Computed values

Hf9ZrInGa3C6Sb (P3m1, trigonal) by r2SCAN meta-GGA → equilibrium morphology flatness 1.69, Wulff area fraction of the main facet family 47 %, Wulff-shape surface energy Σγ_hkl A_hkl/ΣA_hkl 1.43 J/m^2, 5 nm particle formation energy -0.634 eV per atom, Wulff shape sphericity Ψ 0.82
Ni4(NO2)(NO3)7 (P1, triclinic) by r2SCAN+U+rVV10 → volumetric mass density 3.27 g/cc, energy above the convex hull of competing phases 34 meV atom⁻¹
Ca5Ge2Po2 (I41/acd, tetragonal) by r2SCAN meta-GGA → modulus of rigidity 29 GPa, Young's modulus 70 GPa
Y5Th2Ir6(001) slab (I4/mmm, tetragonal) by r2SCAN meta-GGA → surface energy σ 0.84 J/m^2
SrAl2S4 (Cccm) by r2SCAN meta-GGA → total magnetic moment per atom 0.00 μ_B/atom
Mg2Zn5O7(010) slab (Cc, monoclinic) by RPBE → RPBE-calculated hydrogen adsorption energy ΔE_H* 0.07 eV
MgSc6In7Te14 (R-3, rhombohedral) by r2SCAN+rVV10 → bulk elastic modulus 39 GPa
thorium ditelluride (P-3m1, trigonal) by r2SCAN+rVV10 → volumetric mass density 6.74 g/cc, energy above the convex hull of competing phases 79 meV atom⁻¹, cohesive energy (E_coh) 5.13 eV per atom
thallium bismuth sulfide (P63/mmc, hexagonal) by r2SCAN meta-GGA → modulus of rigidity 22 GPa, Young's modulus 58 GPa
Sr8Hf3Ge5O24 (I4/mmm, tetragonal) by an optimally tuned hybrid with spin-orbit coupling → computed E_gap 5.75 eV
Ti4CuGa7Al4(121) slab (Immm, orthorhombic) by r2SCAN meta-GGA → surface energy σ 1.37 J/m^2
Mn(OH)F (P-3m1) by r2SCAN+U+rVV10 → computed E_gap 2.60 eV
Cu2B4O7 (I41cd) by r2SCAN+U → total magnetic moment per atom 0.00 μ_B/atom
Sb2SeS2 (Pnma, orthorhombic) by r2SCAN+rVV10 → volumetric mass density 4.56 g/cc, energy above the convex hull of competing phases 88 meV atom⁻¹, cohesive energy (E_coh) 3.09 eV per atom
Cs2MgTe2 (Ibam) by r2SCAN meta-GGA → total magnetic moment per atom 0.00 μ_B/atom
1T-TiTe2 (P-3m1), (0001) surface by r2SCAN+rVV10 → vacuum work function 5.03 eV [lab value: TiTe2 (1T-CdI2 type, P-3m1): work function = 5.5 eV ((001) face, very-low-energy electron diffraction)]